trigonal plumbous bromide (PbBr$_{2}$) [No. 156] by r²SCAN+rVV10 -> elastic stiffness constant C$_{33}$ 17.84 GPa, elastic stiffness constant C$_{44}$ 7.30 GPa, Poisson's ratio ν$_{H}$ in the Hill approximation 0.309
cadmoselite (cadmium(II) selenide) by DFT (PBEsol) -> elastic stiffness constant C$_{33}$ 83.79 GPa, elastic stiffness constant C$_{44}$ 13.03 GPa, Poisson's ratio ν$_{H}$ in the Hill approximation 0.369, polycrystalline longitudinal sound velocity 3.588 km/s, transverse sound velocity v$_{t}$ of the polycrystalline aggregate 1.635 km/s, elastic Debye temperature θ$_{D}$ 180.6 K; vs lab value: C33 = 83.66 GPa (hexagonal, class 6mm), C44 = 13.17 GPa (hexagonal), Poisson's ratio = 0.37, longitudinal speed of sound = 3.63 km/s, transverse speed of sound = 1.622 km/s (polycrystal, 295 K, ultrasonic pulse-echo), Debye temperature = 180 K
hexagonal chromium diboride (CrB$_{2}$) [No. 194], on the lattice of WB2 by DFT (PBEsol) -> elastic stiffness constant C$_{33}$ 333.9 GPa, elastic stiffness constant C$_{44}$ 132.8 GPa, Poisson's ratio ν$_{H}$ in the Hill approximation 0.088, polycrystalline longitudinal sound velocity 8.777 km/s, transverse sound velocity v$_{t}$ of the polycrystalline aggregate 5.899 km/s, elastic Debye temperature θ$_{D}$ 920.2 K; vs lab value: unstrained CrB2 (P6/mmm): Poisson's ratio = 0.207 (300 K, Hill average of measured elastic constants), Debye temperature = 570 K (calorimetric, low temperature, acoustic modes only convention, low-temperature heat capacity)
Li2ClF [P4/mmm] by DFT-LDA -> elastic stiffness constant C$_{33}$ 111.8 GPa, elastic stiffness constant C$_{44}$ 30.99 GPa, Poisson's ratio ν$_{H}$ in the Hill approximation 0.222, polycrystalline longitudinal sound velocity 6.514 km/s, transverse sound velocity v$_{t}$ of the polycrystalline aggregate 3.896 km/s, elastic Debye temperature θ$_{D}$ 559.3 K
trigonal Al$_{2}$NAs [No. 156], on the lattice of Al2NP by DFT (PBE) -> elastic stiffness constant C$_{33}$ 248.5 GPa, elastic stiffness constant C$_{44}$ 38.58 GPa, Poisson's ratio ν$_{H}$ in the Hill approximation 0.348, polycrystalline longitudinal sound velocity 6.885 km/s, transverse sound velocity v$_{t}$ of the polycrystalline aggregate 3.323 km/s, elastic Debye temperature θ$_{D}$ 448.4 K
rutile HfO2 [P42/mnm] by DFT (PBEsol) -> elastic stiffness constant C$_{33}$ 482.1 GPa, elastic stiffness constant C$_{44}$ 105.4 GPa
tetragonal In$_{3}$GaN$_{2}$As$_{2}$ [No. 115] by DFT (PBEsol) -> elastic stiffness constant C$_{33}$ 113.5 GPa, elastic stiffness constant C$_{44}$ 34.87 GPa, Poisson's ratio ν$_{H}$ in the Hill approximation 0.370, Vickers hardness H$_{V}$ from an empirical formula 3.747 GPa, polycrystalline longitudinal sound velocity 4.414 km/s, transverse sound velocity v$_{t}$ of the polycrystalline aggregate 2.003 km/s
hexagonal Mo$_{3}$SnS$_{8}$ [No. 187] by GFN1-xTB (tight binding) (remark: doubtful: it relaxed to a cell whose proportions differ from the given one's by over 8%) -> elastic stiffness constant C$_{33}$ 98.88 GPa, elastic stiffness constant C$_{44}$ 2.03 GPa
2H-zinc monosulfide by DFT (PBEsol) -> elastic stiffness constant C$_{33}$ 149.0 GPa, elastic stiffness constant C$_{44}$ 28.21 GPa, Poisson's ratio ν$_{H}$ in the Hill approximation 0.311, polycrystalline longitudinal sound velocity 5.413 km/s, transverse sound velocity v$_{t}$ of the polycrystalline aggregate 2.833 km/s, elastic Debye temperature θ$_{D}$ 351.9 K; vs lab value: C33 = 140 GPa (single crystal, ultrasonic), C44 = 28.6 GPa, Poisson's ratio = 0.31 (single crystal); ZnS (phase not stated): Debye temperature = 315 K (calorimetric, limit T to 0 K); ZnS (sphalerite, F-43m): longitudinal speed of sound = 5.31 km/s (mean value for mineral), transverse speed of sound = 2.56 km/s
wurtzite beryllium telluride [No. 186] by r2SCAN meta-GGA -> elastic stiffness constant C$_{33}$ 140.2 GPa, elastic stiffness constant C$_{44}$ 35.06 GPa
gallium mononitride (GaN) by DFT (PBEsol) -> elastic stiffness constant C$_{33}$ 381.8 GPa, elastic stiffness constant C$_{44}$ 91.07 GPa, Poisson's ratio ν$_{H}$ in the Hill approximation 0.266, Vickers hardness H$_{V}$ from an empirical formula 16.14 GPa, polycrystalline longitudinal sound velocity 7.405 km/s, transverse sound velocity v$_{t}$ of the polycrystalline aggregate 4.182 km/s; vs lab value: C33 = 381 GPa (wurtzite, single crystal, GaN substrate), C44 = 101 GPa (wurtzite), Poisson's ratio = 0.23 (biaxial strain, survey of literature data, x-ray lattice strain), nanoindentation hardness = 15.5 GPa (wurtzite, 300 K), longitudinal speed of sound = 7.799 km/s (single crystal, average of measured single-crystal elastic constants), transverse speed of sound = 4.444 km/s (single crystal, average of measured single-crystal elastic constants)
tetragonal HgZnSiTe$_{4}$ [No. 82] by DFT (PBE) -> elastic stiffness constant C$_{33}$ 35.43 GPa, elastic stiffness constant C$_{44}$ 20.56 GPa
hexagonal Ta$_{2}$WN$_{3}$ [No. 189] by DFT (PBE) -> elastic stiffness constant C$_{33}$ 602.0 GPa, elastic stiffness constant C$_{44}$ 149.2 GPa
trigonal Cu$_{2}$InGaO$_{4}$ [No. 164] by DFT (PBEsol) -> elastic stiffness constant C$_{33}$ 413.9 GPa, elastic stiffness constant C$_{44}$ 22.59 GPa
hexagonal NbW$_{3}$S$_{8}$ [No. 187] by GFN1-xTB (tight binding) -> elastic stiffness constant C$_{33}$ 85.67 GPa, elastic stiffness constant C$_{44}$ 6.46 GPa
trigonal InGaAlP$_{3}$ [No. 156], on the lattice of InGaAlAs3 by DFT (PBEsol) -> elastic stiffness constant C$_{33}$ 111.4 GPa, elastic stiffness constant C$_{44}$ 34.76 GPa, Poisson's ratio ν$_{H}$ in the Hill approximation 0.168, polycrystalline longitudinal sound velocity 5.295 km/s, transverse sound velocity v$_{t}$ of the polycrystalline aggregate 3.346 km/s, elastic Debye temperature θ$_{D}$ 377.0 K